vdW-DF-C09 run on RePd5Pb in P4/mmm finished: density of states within about 0.2 eV of the Fermi level = 0.974 states/eV per atom
PBEsol run on Cu3Ti4W in #123 finished: density of states within about 0.2 eV of the Fermi level = 0.998 states/eV per atom, spin polarisation near the Fermi level = -0.84 %, largest spin moment on one atom = 0.577 μB
LAK run on CrF6Ra in #166, with the lattice vectors of RaMoF6 finished: density of states within about 0.2 eV of the Fermi level = 0.634 states/eV per atom, spin polarisation near the Fermi level = 100 %, largest spin moment on one atom = 2.072 μB
HSE06 run on D022 NbPd3 finished: density of states within about 0.2 eV of the Fermi level = 0.327 states/eV per atom, mean Fermi velocity = 6.153 10⁵ m/s
LDA run on Ge2IrNiSi2 in #166 finished: density of states within about 0.2 eV of the Fermi level = 0.323 states/eV per atom
r2SCAN-L run on hcp Ni, uniaxially strained by +3% along [0001] finished: density of states within about 0.2 eV of the Fermi level = 1.643 states/eV per atom, mean Fermi velocity = 2.550 10⁵ m/s, spin polarisation near the Fermi level = -80.23 %, largest spin moment on one atom = 0.672 μB, energy relative to the unstrained cell = 9.026 meV/atom, uniaxial stress, positive in tension = 8.341 GPa [measured: unstrained Ni (Fm-3m): ordered moment 0.6 μB (for Ni, reduced to saturation at 0 K)]
HSE06+D3(BJ) run on As2Te5 in #12 finished: density of states within about 0.2 eV of the Fermi level = 0.051 states/eV per atom
rev-vdW-DF2 run on SSe5VZr2 in #156 finished: density of states within about 0.2 eV of the Fermi level = 0.403 states/eV per atom, spin polarisation near the Fermi level = 66.38 %, largest spin moment on one atom = 1.276 μB
r²SCAN run on Ta4Mo3W in P4/mmm, on the lattice of Ta4Nb3W finished: density of states within about 0.2 eV of the Fermi level = 0.805 states/eV per atom
r²SCAN run on Rh2Ta in #65, (100)-plane biaxial strain: +0.75% finished: density of states within about 0.2 eV of the Fermi level = 0.468 states/eV per atom, energy relative to the unstrained cell = 1.841 meV/atom, mean in-plane stress, positive in tension = 2.674 GPa
HSE06 run on InCoS2 in R-3m finished: density of states within about 0.2 eV of the Fermi level = 0.220 states/eV per atom, mean Fermi velocity = 5.168 10⁵ m/s
MS2 run on AuV in #11 (remark: doubtful) finished: density of states within about 0.2 eV of the Fermi level = 0.770 states/eV per atom, mean Fermi velocity = 3.238 10⁵ m/s
MS2 run on TiPd2 in I4/mmm, -1.5% uniaxial strain along [100] finished: density of states within about 0.2 eV of the Fermi level = 0.634 states/eV per atom, mean Fermi velocity = 3.527 10⁵ m/s
PBEsol run on Cu3MoTi4 in #123, uniaxially strained by -2.4% along [100] finished: density of states within about 0.2 eV of the Fermi level = 1.023 states/eV per atom, spin polarisation near the Fermi level = -0.14 %, largest spin moment on one atom = 0.548 μB, energy relative to the unstrained cell = 2.674 meV/atom, uniaxial stress, positive in tension = -2.305 GPa
PBEsol run on Al5LaSr4 in #123, with the lattice vectors of Sr4Mg5La (remark: doubtful) finished: density of states within about 0.2 eV of the Fermi level = 0.680 states/eV per atom
mBEEF run on Cr2Ir in #63, (001)-plane biaxial strain: +1.5% (remark: doubtful: the average over energy may be far from the value at the Fermi level itself, and can even change the other way) finished: density of states within about 0.2 eV of the Fermi level = 1.050 states/eV per atom